Formula & Symmetry & Case & Functional & Remark & Result & expt. \\
\hline
monoclinic CsRbTl₂I₄ & P2/m & K_Cs center, substituted fraction x = 1/4 & HSE06 hybrid DFT & - & computed widest gap near the Fermi level 3.797 eV; computed gap between filled and empty levels 3.797 eV & - \\
W3Mo2S7Se3 & Cm & P substituting for S (site 5 of 7), 1 in 14 & HSE06+D3(BJ) & - & computed widest gap near the Fermi level 0.981 eV; computed gap between filled and empty levels 0.000 eV & - \\
Si35C33O2 & P3 & far pair & HSE06 hybrid DFT & - & computed widest gap near the Fermi level 2.282 eV & - \\
Sn3PtSSe7 & P1 & - & rev-vdW-DF2 & - & computed widest gap near the Fermi level 0.220 eV; computed gap between filled and empty levels 0.220 eV & - \\
Ca2OsInO6 & P21/c & - & HSE06 hybrid DFT & not the ground state & computed widest gap near the Fermi level 2.085 eV; computed gap between filled and empty levels 2.085 eV; largest spin moment on one atom 1.707 μB & - \\
Ag3VTe4 & P-43m & Na substituting for Ag, 1 in 12 & r2SCAN meta-GGA & - & computed widest gap near the Fermi level 0.514 eV; computed gap between filled and empty levels 0.514 eV & - \\
hexagonal YTlSeTe & P-6m2 & Seᵢ⁰ center, 32-atom simulation cell & HSE06 hybrid DFT & - & computed widest gap near the Fermi level 1.403 eV; computed gap between filled and empty levels 1.403 eV & - \\
orthorhombic ScAgZrS₄ & Imma & - & HSE06 hybrid DFT & - & computed widest gap near the Fermi level 1.437 eV; computed gap between filled and empty levels 1.437 eV & - \\
orthorhombic InAl₄PAs₄ & Imm2 & - & HSE06 hybrid DFT & - & computed widest gap near the Fermi level 1.964 eV; computed gap between filled and empty levels 1.964 eV & - \\
orthorhombic TiMnO₄ & Cccm & Ti_Mn⁰ center, 36-atom simulation cell & r²SCAN+rVV10 & - & computed widest gap near the Fermi level 1.681 eV; computed gap between filled and empty levels 1.681 eV & - \\
baddeleyite (ZrO₂) & - & Zn_Zr center, substituted fraction x = 1/8 & DD-PBE0 & - & computed widest gap near the Fermi level 3.270 eV; computed gap between filled and empty levels 2.023 eV; net spin moment of the cell 2 μB; largest spin moment on one atom 0.776 μB & undoped ZrO2 (P21/c): band gap 5.5 eV \\
Cs2SrMgBi2 & P-4m2 & neutral Sr-on-Cs antisite, 24-atom cell & HSE06 hybrid DFT & doubtful & computed widest gap near the Fermi level 0.731 eV; net spin moment of the cell 0.000 μB; largest spin moment on one atom 0.000 μB & - \\
trigonal MgCdZn₄S₆ & P3m1 & Mg_Zn⁰ center (site 3 of 4), 36-atom simulation cell & vdW-DF2 & - & computed widest gap near the Fermi level 1.821 eV; computed gap between filled and empty levels 1.821 eV & - \\
trigonal CrCdO₆I & P312 & V_O⁰ center, 27-atom simulation cell & HSE06 hybrid DFT & not the ground state & computed widest gap near the Fermi level 2.208 eV; computed gap between filled and empty levels 2.208 eV; net spin moment of the cell 9 μB; largest spin moment on one atom 2.535 μB & - \\
monoclinic SnGe₅SSe₅ & Pm & Te_Se center (site 5 of 5), substituted fraction x = 1/10 & r²SCAN0 & - & computed widest gap near the Fermi level 1.102 eV; computed gap between filled and empty levels 1.102 eV & - \\
orthorhombic Cu₃NbS₂Te₂ & Cmm2 & Bi_Te center, substituted fraction x = 1/8 & r2SCAN meta-GGA & - & computed widest gap near the Fermi level 0.963 eV; computed gap between filled and empty levels 0.000 eV & - \\
hexagonal BaTiO3 & P63/mmc & Sc substituting for Ti (site 1 of 2), 1 in 6 & HSE06 hybrid DFT & doubtful: the cell's symmetry or starting geometry may have kept it from a lower structure & computed widest gap near the Fermi level 3.144 eV; computed gap between filled and empty levels 0.000 eV & BaTiO3 (P4mm): band gap 3.3 eV (n-type) \\
monoclinic BaGe₃Se₄ & Pm & V_Se⁰ center (site 4 of 4), 32-atom simulation cell & HSE06 hybrid DFT & - & computed widest gap near the Fermi level 0.734 eV; computed gap between filled and empty levels 0.734 eV & - \\
trigonal BaMgAg₂V₂O₈ & P-3 & W_V center, substituted fraction x = 1/6 & SCAN+rVV10 & - & computed widest gap near the Fermi level 2.808 eV; computed gap between filled and empty levels 0.000 eV & - \\
orthorhombic ordered Ga₀.₃₇₅Al₀.₆₂₅As & Pmm2 & - & DFT-LDA & - & computed widest gap near the Fermi level 1.283 eV; computed gap between filled and empty levels 1.283 eV & - \\
rhombohedral SnGe₂Si₃N₈ & R-3m & As_N center (next to 1 Ge and 3 Si), substituted fraction x = 1/16 & N12-SX & - & computed widest gap near the Fermi level 1.113 eV; computed gap between filled and empty levels 1.113 eV & - \\
MnSbS2Br & C2/m & - & HSE06 hybrid DFT & - & computed widest gap near the Fermi level 1.954 eV; computed gap between filled and empty levels 1.954 eV; largest spin moment on one atom 4.544 μB & - \\
γ-InSe & - & Ta_In center (site 2 of 2), substituted fraction x = 1/14 & HSE06+D3(BJ) & doubtful: this method may have relaxed the cell to another structure than the given one & computed widest gap near the Fermi level 0.823 eV; computed gap between filled and empty levels 0.823 eV & undoped InSe (R3m): band gap 1.26 eV (300 K, Photoluminescence) \\
Sn2S3Te & - & sheet & HISS & - & computed widest gap near the Fermi level 1.472 eV; computed gap between filled and empty levels 1.472 eV & - \\
triclinic InGa₃Al₃Sb₇ & P1 & - & HSE06 hybrid DFT & - & computed widest gap near the Fermi level 1.213 eV; computed gap between filled and empty levels 1.213 eV & - \\
orthorhombic Cu₃PS₂Se₂ & Pmn2₁ & Te_Se center (site 1 of 2), substituted fraction x = 1/8 & HSE03 & - & computed widest gap near the Fermi level 1.201 eV; computed gap between filled and empty levels 1.201 eV & - \\
monoclinic La₃AgO₆ & P2/m & - & HSE06 hybrid DFT & doubtful & computed widest gap near the Fermi level 2.528 eV & - \\
GaAl3As4 & P3m1 & - & r²SCAN+D4 & - & computed widest gap near the Fermi level 1.511 eV; computed gap between filled and empty levels 1.511 eV & Ga0.25Al0.75As (alloy, F-43m): band gap 2.0 eV (300 K, indirect, Schottky barrier photoresponse) \\
tetragonal Sr₄BiTe₂Br & I4/mmm & - & DD-RSH-CAM & - & computed widest gap near the Fermi level 1.929 eV; computed gap between filled and empty levels 1.929 eV & - \\
monoclinic ordered In₀.₃₇₅Ga₀.₆₂₅N & Cm & Hᵢ⁰ center, 32-atom simulation cell & DFT (PBEsol) & - & computed widest gap near the Fermi level 0.672 eV; computed gap between filled and empty levels 0.000 eV & - \\
As₂O₃ & - & Ge_As center (site 2 of 2) in a sheet, substituted fraction x = 1/8 & HISS & doubtful & computed widest gap near the Fermi level 2.859 eV & - \\
orthorhombic LiMnO₂ & Fddd & - & HSE06 hybrid DFT & - & computed widest gap near the Fermi level 3.581 eV; computed gap between filled and empty levels 3.581 eV; largest spin moment on one atom 3.446 μB & LiMnO2 (Pmmn): ordered moment 3.69 μB (for Mn, 11 K, neutron powder diffraction) \\